* ThSrAs2 (space group R-3m): r2SCAN+rVV10 average volume per atom 29.3 A^3/atom
* Pu2PaYN4 (space group P2/m): DFT-r2SCAN average volume per atom 15.2 A^3/atom
* AuSn (space group Pnma): DFT-r2SCAN average volume per atom 22.0 A^3/atom; vs measured: AuSn (P63/mmc): volume = 22.35 Å³/atom (diffraction)
* Pd9La2Ca (space group R-3m): DFT-r2SCAN average volume per atom 19.0 A^3/atom
* ordered Hf2In0.5Al0.5 (space group C2/m): DFT-r2SCAN average volume per atom 20.9 A^3/atom
* ZnLa2RaS5 (space group I4/mcm): r2SCAN+rVV10 average volume per atom 24.4 A^3/atom
* Sn4GaCu3Ba2 (space group P-4m2): DFT-r2SCAN average volume per atom 24.1 A^3/atom
* Zn9GaAl2 (space group P4/mmm): DFT-r2SCAN average volume per atom 14.9 A^3/atom
* Al3MgBa (space group I-4m2): DFT-r2SCAN average volume per atom 25.2 A^3/atom
* GaC5NH5I3 (space group P-1): r2SCAN+rVV10 average volume per atom 18.4 A^3/atom; vs measured: volume = 18.78 Å³/atom (123 K, diffraction)
* FeCuBi2O6 (space group R3): r2SCAN+U average volume per atom 12.1 A^3/atom
* Ni15Fe4As (space group P4/mmm): DFT-r2SCAN average volume per atom 10.9 A^3/atom
* GdNiSi2 (space group Cmcm): DFT-r2SCAN average volume per atom 16.4 A^3/atom
* Y2NICl2 (space group C2/m): r2SCAN+rVV10 average volume per atom 27.3 A^3/atom
* C10H11Cl2N3Pd (space group P-1): r2SCAN+rVV10 average volume per atom 10.8 A^3/atom
* PuLaBa2O6 (space group P21/c): DFT-r2SCAN average volume per atom 17.4 A^3/atom
* LaZrTa3O11 (space group C2): DFT-r2SCAN average volume per atom 13.4 A^3/atom
* CeAgKF6 (space group P-3): DFT-r2SCAN average volume per atom 14.9 A^3/atom
* URb3Sb3Se8 (space group R-3m): r2SCAN+rVV10 average volume per atom 32.3 A^3/atom
* Tl2Ag2PdO6 (space group C2/m): DFT-r2SCAN average volume per atom 15.7 A^3/atom
* BaHfB2O6 (space group R-3c): DFT-r2SCAN average volume per atom 13.0 A^3/atom; vs measured: BaHfB2O6 (R3c): volume = 13.00 Å³/atom (295 K, diffraction)
* Sc5Zr (space group Cm): DFT-r2SCAN average volume per atom 24.6 A^3/atom
* LiHg3 (space group P63/mmc): DFT-r2SCAN average volume per atom 21.5 A^3/atom
* Ti12In3Sb (space group Pmmm): DFT-r2SCAN average volume per atom 18.0 A^3/atom
* Ca2ScPd2 (space group P4/mbm): DFT-r2SCAN average volume per atom 23.2 A^3/atom
* PtPd4MnAs (space group P4/mmm): DFT-r2SCAN average volume per atom 15.6 A^3/atom
* Ni2Ba2Ge2N (space group C2/m): DFT-r2SCAN average volume per atom 21.6 A^3/atom
* AgCuTi4 (space group P4/mmm): DFT-r2SCAN average volume per atom 16.1 A^3/atom
* SnPd4Zr (space group Cmmm): DFT-r2SCAN average volume per atom 16.8 A^3/atom
* CaY2ZrAs4 (space group P2/m): DFT-r2SCAN average volume per atom 23.7 A^3/atom
* UCs2O2F4 (space group C2/m): DFT-r2SCAN average volume per atom 20.5 A^3/atom
* FeMo4Zr9 (space group P63/mmc): DFT-r2SCAN average volume per atom 20.1 A^3/atom